Simulation summary

Compound	Symmetry	System	Functional	Result	experimental value
LaPt2Si	Cmcm	-	r2SCAN meta-GGA	K0 134 GPa	-
Co4Ni3	I4/mmm	(107) surface	r2SCAN meta-GGA	surface energy σ 2.26 J m-2	-
Al2BiP	I-42d	(110) surface	r²SCAN+rVV10	VBM depth below vacuum 5.13 eV	-
CrF3	R-3c	double counting: fixed, bands: r2scan, kelvin: 600	r²SCAN+DMFT at 600 K with a fixed double counting, paramagnetic	DMFT gap in the paramagnetic phase 3.61 eV; largest screened local moment along one axis from paramagnetic DMFT 2.93 μB; maximum DMFT instantaneous local moment √⟨m_z²⟩ 3.01 μB	-
Lu2Rh3Al9	Cmcm	-	PBEsol+DMFT at 600 K with a fixed double counting	magnetic-ion share of the DMFT DOS at the gap edge where that share is smaller (0 if gapless or if a wide band sets the gap) 0.00 %	-
Sc3FeGe3	C2/m	-	r2SCAN meta-GGA	G 64 GPa; Young's modulus 158 GPa	-
Sr2Bi2S5	Pnma	-	rev-vdW-DF2	formation energy -1.24 eV atom⁻¹	-
Ac2PuO6	P-3m1	-	r2SCAN meta-GGA	K0 139 GPa	-
MgNiGe	Pnma	-	r2SCAN meta-GGA	volume 14.9 Å³/atom	volume = 15.25 Å³/atom (293 K, diffraction)
FeSi-type RuSi	-	-	r2SCAN meta-GGA	ρ_calc 8.24 g/cc; E_hull (compound itself excluded from the hull) -77 meV/atom; cohesive energy per atom 6.14 eV atom⁻¹	density = 8.25 g/cm³ (FeSi type)
Nb2S	C2/m	-	PBEsol+DMFT at 600 K with a fixed double counting	magnetic-ion share of the DMFT DOS at the gap edge where that share is smaller (0 if gapless or if a wide band sets the gap) 0.00 %	-
Zr2Ni17	P63/mmc	-	r2SCAN meta-GGA	formation energy -0.15 eV atom⁻¹	-